Computed values

1. orthorhombic LiCr3O8 (space group Pnnm), Be at the Li position (BeLi), sublattice concentration 1/4: DFT-r2SCAN (remark: not the ground state) unit-cell parameter a 6.237 Å, b-axis length 8.087 Å, c lattice constant 5.476 Å, relative change in volume per atom -0.695 %
2. CrB-type CaSi (space group Cmcm): PBE+rVV10L (remark: doubtful: it includes the strain energy of another functional's geometry) heat of formation -0.56 eV per atom [experiment: formation enthalpy -99.2 kJ/mol (give or take 0.023, at 298 K, from vapour pressures by Knudsen effusion)]
3. SnGe3C4 (space group Pm), Ga substituting for Ge (site 1 of 3), 1 in 12: DFT-r2SCAN energy of substitution -0.37 eV
4. trigonal Al2AsBi (11-20) (space group P3m1), film thickness 4.2 Å: DFT-PBEsol valence band maximum below the vacuum level 5.23 eV
5. β-brass (CuZn), (110) surface, film thickness 8.2 Å: PBE+D3(BJ) (remark: doubtful: it includes the strain energy of another functional's geometry) surface formation energy 1.80 J m⁻²
6. orthorhombic NaLiCrO4 (space group Cmcm): PET-OMAD-S (machine-learned potential) incompressibility 44 GPa
7. L10 PtZn (110), film thickness 8.1 Å: DFT-PBE (remark: doubtful) DOS within ~0.2 eV of EF 0.309 states/eV per atom
8. cubic BaF2 (111), film thickness 14.4 Å: DFT-PBE mean distance to the closest neighbouring atom 2.685 Å, height difference between the highest and lowest nuclei in the film 12.47 Å, smallest interatomic separation 2.673 Å
9. orthorhombic ordered Ga0.5Al0.5As0.5P0.5 (space group I2_12_12_1), Ge at the As position (GeAs), sublattice concentration 1/8: DFT-r2SCAN (remark: doubtful) total magnetic moment per cell 0.295 μB, largest local magnetic moment (spin contribution) 0.053 μB
10. Sb2Cl3I3 (space group P31m): rSCAN (remark: doubtful: it includes the strain energy of another functional's geometry) heat of formation -0.74 eV per atom
11. trigonal Ru2RhAl3 (space group P-3m1): DFT-PBEsol (remark: doubtful: it includes the strain energy of another functional's geometry) enthalpy of mixing ΔH_mix from the Pm-3m end members RuAl and RhAl -26.91 meV/atom
12. CsCl-type ScCu (110), film thickness 18.5 Å: DFT-PBE DOS within ~0.2 eV of EF 0.826 states/eV per atom
13. orthorhombic TiGeSi (space group Fdd2): DFT-r2SCAN unit-cell parameter a 4.906 Å, b-axis length 8.644 Å, c lattice constant 8.433 Å, mass per unit volume 5.519 g cm⁻³, mean distance to the closest neighbouring atom 2.577 Å, smallest interatomic separation 2.574 Å
14. In2AlP2As (space group P3m1): PET-OMat-S (machine-learned potential) mean atomic volume 25.4 Å³ per atom
15. orthorhombic SnO (space group Pmn2_1), sheet, 2L: PBE+D3(BJ) cleavage energy Ecl 0.41 J m⁻²
16. matlockite (PbFCl), (100) surface, film thickness 10.2 Å: DFT-HSE06 valence band maximum below the vacuum level 7.01 eV
17. HfSi2N4 (space group Pm): MACE-MPA-0 (machine-learned potential) heat of formation -1.11 eV per atom
18. tetragonal Bi2O2Se (101) (space group I4/mmm), film thickness 7.5 Å: DFT-PBE calculated band-gap energy 1.71 eV
19. Ga3AlN4 (space group Pm): revPBE calculated band-gap energy 2.33 eV [experiment: Al0.25Ga0.75N (alloy): optical gap 4.2 eV (film, nanostructure, 10 K, approximate absorption edge, waveguide layer in GaN quantum dot heterostructure, photoluminescence excitation)]
20. monoclinic CoNiCuSn (space group P2_1/m): MACE-MPA-0 (machine-learned potential) min. optical phonon freq. at Γ (imag. as negative) 86.13 cm^-1
21. monoclinic Ge4SOSeTe (space group Pm): rVV10 mass per unit volume 4.716 g cm⁻³, mean distance to the closest neighbouring atom 2.374 Å, unit-cell parameter a 4.872 Å, b-axis length 3.764 Å, c lattice constant 10.51 Å, angle between the a and c axes of the conventional cell 94.96 degrees
22. BiSb3Te6, neutral antisite Sb on the Te sublattice (SbTe) (site 4 of 6) in a sheet, vs. pure elements, 20 atoms/cell: PET-OMat-S (machine-learned potential) formation energy E_f 1.00 eV
23. orthorhombic BaAg2TiSe4 (001) (space group I222), film thickness 12.6 Å: DFT-PBEsol electron affinity χ 4.35 eV
24. tetragonal ZnO (space group P4_2/mnm), P at the O position (PO), sublattice concentration 1/16: SevenNet-l3i5 (machine-learned potential) energy of substitution 3.90 eV
25. Ni (space group Fm-3m): DFT (LDA) magnetic moment 0.63 Bohr magnetons per atom [experiment: saturation moment per atom 0.6155 μB]
26. cubic CdS (110) (space group F-43m), film thickness 8.4 Å: PBE+D3(BJ) valence band maximum below the vacuum level 6.02 eV [experiment: CdS (phase not stated): ionisation energy 6.7 eV (single crystal, (110) face, 1x1 surface)]
27. orthorhombic BaSeO4 (100) (space group Pnma), film thickness 4.6 Å: DFT-PBE mean distance to the closest neighbouring atom 1.848 Å, height difference between the highest and lowest nuclei in the film 4.146 Å, smallest interatomic separation 1.655 Å
28. monoclinic MoSeTe (space group C2/m): HSE06@PBE calculated band-gap energy 1.12 eV
29. β-Ti3Au, Cu at the Au position (CuAu), sublattice concentration 1/8: DFT-PBEsol energy of substitution 1.41 eV
30. C40 TaSi2 (space group P6_422): DFT-PBEsol mean atomic volume 14.4 Å³ per atom [experiment: volume 14.47 Å³/atom (diffraction)]
31. hexagonal Mg2Ti3O8 (space group P6_3mc), neutral vacant O site (VO) (next to 1 Mg and 3 Ti), vs. pure elements, 26 atoms/cell: DFT-PBEsol formation energy E_f 6.26 eV
32. tetragonal ordered AgSbTe0.5Se1.5 (space group I4/mmm): DFT-r2SCAN heat of formation -0.12 eV per atom